Sb2S2Se in R-3m, -1.5% biaxial strain in the (0001) plane / PBE0-1/3 / calculated minimum vertical band gap 1.895 eV [experiment: Sb2S2Se (alloy, Pnma): band gap = 1.42 eV (film, optical transmission)]
GeBi4Te7 in P-3m1, -1% biaxial strain in the (0001) plane / optB86b-vdW / calculated minimum vertical band gap 0.626 eV [experiment: unstrained GeBi4Te7 (layered, alternating Bi2Te3 quintuple and GeBi2Te4 septuple layers, PbBi4Te7 type, P-3m1): band gap = 0.17 eV (single crystal, 23 K, ARPES)]
Cs2HgF5 in P4/mmm / PBEsol / stiffness matrix element C33 44.17 GPa / stiffness matrix element C44 5.64 GPa / isotropic Poisson ratio (VRH) 0.348 / longitudinal sound speed in the polycrystalline material 2.182 km s⁻¹ / transverse sound velocity v_t of the polycrystalline aggregate 1.053 km s⁻¹ / elastic Debye temperature θ_D 123.7 K
Ga3BP3Sb in Amm2 / PBEsol / hole conductivity effective mass (directional harmonic mean) 0.206 m0 / Hill shear modulus 56.54 GPa / Young's modulus (Voigt–Reuss–Hill average) 139.3 GPa / isotropic Poisson ratio (VRH) 0.232 / hardness (Vickers, empirical estimate) 8.538 GPa
η-AuSn4 in Ccce / PBEsol / formation energy -0.1 eV/atom [experiment: AuSn4 (η, PtSn4 type, Aea2): formation enthalpy = -39.5 kJ/mol, or -0.0819 eV/atom]
Mn3Si in Fm-3m, -1.2% uniaxial strain along [001] / HSE06 / calculated E_gap 0.0 eV [experiment: unstrained Mn3Si (Fm-3m): band gap = 0 eV (a metal, no gap)]
CaYZn2Ge2 in P-3m1, on the lattice of CaYCu2Ge2 / r²SCAN (remark: doubtful: it relaxed to a cell whose proportions differ from the given one's by over 8%) / electronic DOS in a window of about ±0.2 eV centered on the Fermi energy 0.327 states/eV per atom
Ti2Pt2NiCuAl2 in P-4m2 / HSE06 / electronic DOS in a window of about ±0.2 eV centered on the Fermi energy 0.393 states/eV per atom